First-principles data

RbMgInP₂ (#115) by DFT-PBE -> ΔH_f -0.46 eV atom⁻¹
Mo₃ReS₅Se₃ (#6) by PBE+D3(BJ) -> atomic volume 17.9 A^3/atom
MnWO₄ (#13), spin-paired calculation by DFT-PBEsol -> energy relative to the FM-initialized state 1004 meV per Mn atom
Fe₈PtNi₃ (#164), uniaxial strain ∥ [0001]: +0.75% by EAM (force field) -> strain energy per atom 0.474 meV atom⁻¹, stress along the uniaxial loading direction (positive for tension) 1.731 GPa
ordered ZnS₀.₅Se₀.₅ (#115), (001) biaxial strain, ε = -1.6% by DFT-PBEsol -> calculated minimum direct band gap 1.546 eV
WRuO₄ (#65), (001) biaxial strain, ε = +2.4% by DFT-PBE -> DOS within ~0.2 eV of E_F 0.454 states/eV per atom, strain energy per atom 16.37 meV atom⁻¹, mean in-plane stress (negative in compression) 10.52 GPa
MnCoPtNi (#25), (100) biaxial strain, ε = +1% by SevenNet-0 (machine-learned potential) -> strain energy per atom 2.534 meV atom⁻¹, mean in-plane stress (negative in compression) 3.208 GPa
Pb₃Se₂Te (#139) by DFT-PBEsol -> atomic volume 30.2 A^3/atom
Al2PAs (R3m) by DFT (r2SCAN) -> hole effective mass (harmonic mean over directions) 0.333 mₑ
Hf3ZrO8 (Amm2), +1.6% uniaxial strain along [100] by optB88-vdW -> atomic volume 11.1 A^3/atom
ordered MoS₁.₅Se₀.₅ (#156), strained +3.6% in shear between [112̄0] and [0001] by DFT (r2SCAN) -> calculated bandgap energy 0.79 eV [measured: MoS1.5Se0.5 (alloy, P63/mmc): optical gap = 1.79 eV (1 layer, photoluminescence)]
beta-quartz SiO₂, strained +1.2% in shear between [0001] and [112̄0] by CHGNet 0.3.0 (machine-learned potential) -> strain energy per atom 0.157 meV atom⁻¹, tangential stress 0.203 GPa
CoNi₂Cu (#160), uniaxial strain ∥ [112̄0]: -2.4% by DFT-PBE -> calculated bandgap energy 0.00 eV
Mg2IrNiO6 (P21/c) by PBE+U -> atomic volume 10.3 A^3/atom
V₃WSi₈ (#71) by DFT (r2SCAN) (remark: doubtful: it includes the strain energy of another functional's geometry) -> ΔH_f -0.37 eV atom⁻¹
In2AlPAs2 (Cm), -0.8% uniaxial strain along [010] by DFT (LDA) -> hole effective mass (harmonic mean over directions) 0.119 mₑ, strain energy per atom 0.525 meV atom⁻¹, stress along the uniaxial loading direction (positive for tension) -0.756 GPa
Ba3SrTa2O9 (P-3m1) by DFT (LDA) (remark: doubtful) -> hole effective mass (harmonic mean over directions) 1.481 mₑ
ordered Sn₀.₅Ge₀.₅O₂ (#65), uniaxial strain ∥ [010]: +2.4% by HSE06@PBE -> calculated bandgap energy 2.68 eV
NbMoS4 (Pmma), at 2 GPa by GFN1-xTB (tight binding) -> DOS within ~0.4 eV of E_F 0.570 states/eV per atom
ReSSe (#160) by optB88-vdW -> atomic volume 19.1 A^3/atom
SrPbP (#187), pressurized to 4 GPa by DFT-PBE -> ΔV/V_0 -9.057 %
ordered HgS₀.₆Te₀.₄ (#160) by PET-OMat-S (machine-learned potential) -> ΔH_f -0.10 eV atom⁻¹
B₂NSb (#156) by DFT (LDA) -> atomic volume 13.5 A^3/atom
TiMoSi4 (F222), +4.5% uniaxial strain along [001], other dimensions held by DFT-PBE (remark: doubtful) -> strain energy per atom 28.86 meV atom⁻¹
LuGa3O6 (Cm) by HSE06@PBE -> calculated bandgap energy 4.27 eV
In2TeSe, sheet, +2% uniaxial strain in its plane, at right angles to a shortest lattice vector by SevenNet-l3i5 (machine-learned potential) -> lowest zone-center optical phonon frequency (negative if imaginary) 26.66 cm-1
LaCuOSe (#129), (001) biaxial strain, ε = -1.6% by HSEsol -> calculated bandgap energy 2.68 eV [measured: unstrained LaCuOSe (ZrCuSiAs type, P4/nmm): band gap = 2.8 eV]
NbWS₂Se₂, 2D sheet by MS2 -> DOS within ~0.2 eV of E_F 0.488 states/eV per atom
Ba₃CaP₂O (#123) by DFT-PBE -> DOS within ~0.2 eV of E_F 0.219 states/eV per atom
Na₂Cu₄S₃ (#12), (010) biaxial strain, ε = +1.2% by DFT-PBEsol -> atomic volume 16.3 A^3/atom [measured: unstrained Na2Cu4S3 (C2/m): volume = 16.50 Å³/atom (diffraction)]
CaHf₂O₅ (#63) by DFT (LDA) -> electron band mass 2.01 mₑ
HfVO4 (P21) by DFT-PBEsol -> DOS within ~0.4 eV of E_F 0.412 states/eV per atom, degree of spin polarisation around E_F 96.76 %, maximum local spin moment 0.985 μB